Computed values

Calculations on AsK2Mg2P (space group P4mm, #99) (superlattice period 1 + 1) with DFT (r2SCAN) yield a calculated band gap of 2.0 eV.

Calculations on Cu2MnSe4Si (space group I-42m, #121) (fixed Cu2CdSiSe4 cell) with LC-ωPBE yield a calculated band gap of 6.6 eV.

With hybrid DFT (HSE06), we obtain for Al2GaN3 (space group Imm2, #44) (pressure: 3 GPa) a calculated band gap of 4.5 eV. In the lab, Al2GaN3 (alloy, P63mc) shows a band gap of 4.87 eV (film, optical transmittance and reflectance).

With DFT (PBEsol), we obtain for Al3PtTiW (space group Amm2, #38) (uniaxial [010] strain of -3%, laterally clamped) a calculated band gap of 0.0 eV.

With AM05, we obtain for Cd3Fe2Ru (space group P4/mmm, #123) a calculated band gap of 0.0 eV.

With WC, we obtain for HfSc2Te4 (space group Cmmm, #65) ((001) in-plane biaxial strain of -1%) a calculated band gap of 0.0 eV.

With hybrid DFT (HSE06), we obtain for Mo3Sb2V3 (space group R32, #155) a calculated band gap of 0.0 eV.

With DSH, we obtain for GeO8Ti3 (space group Pmmm, #47) a calculated band gap of 3.8 eV.

Calculations on Al3InSb4 (space group P-43m, #215) with BEEF-vdW yield a calculated band gap of 0.7 eV.

Calculations on TaV4W (space group F-43m, #216) with DFT (r2SCAN) yield a calculated band gap of 0.0 eV.

With PBEsol+SOC, we obtain for AgCu2Ni9 (space group C2/m, #12) a calculated band gap of 0.0 eV.

Calculations on Co2CuNb (space group Fm-3m, #225) ((001) in-plane biaxial strain of -1.5%) with AM05 yield a calculated band gap of 0.0 eV.

Calculations on Cd3S4Zn (space group P-43m, #215) with hybrid DFT (HSE06) yield a calculated band gap of 2.1 eV.

With hybrid DFT (HSE06), we obtain for NbS2SeTeW (space group Pm, #6) a calculated band gap of 0.0 eV.

Calculations on MnWO4 (manganese tungstate) (space group P-1, #2) with HISS (remark: not the ground state) yield a calculated band gap of 3.9 eV.

Calculations on zinc-blende AlAs (space group F-43m) (+1% biaxial strain in the (111) plane, other dimensions held) with DFT (r2SCAN) yield a calculated band gap of 1.8 eV. When unstrained AlAs (F-43m) is measured, the band gap is 2.2 eV (0 K).

With HSE12s, we obtain for Ge2PdPt (space group Pmn21, #31) a calculated band gap of 0.0 eV.

With MN12-SX, we obtain for N2WZn (space group P63/mmc, #194) a calculated band gap of 1.0 eV.

With DFT-LDA, we obtain for GaInMnTe4 (space group I-4, #82) (remark: not the ground state) a calculated band gap of 0.0 eV.

Calculations on LiCuGa2SeS3 (space group Cm) with DD-r2SCANH yield a calculated band gap of 2.5 eV.

Calculations on MnCo2Ge (space group Fm-3m) (+1.6% uniaxial strain along [111], other dimensions held) with LAK yield a calculated band gap of 0.0 eV. In experiments on unstrained MnCo2Ge (L21 Heusler, Fm-3m), the band gap is 0 eV (metallic, no gap).

With optB88-vdW, we obtain for Ag2WS4 (space group I-42m) a calculated band gap of 1.3 eV.

With evGW0@r2SCAN, we obtain for Pb2Sb2O7 (lead antimonate) (space group Imma, #74) a calculated band gap of 3.3 eV.

With rev-vdW-DF2, we obtain for Al2In4NSb5 (space group Pm, #6) a calculated band gap of 0.0 eV.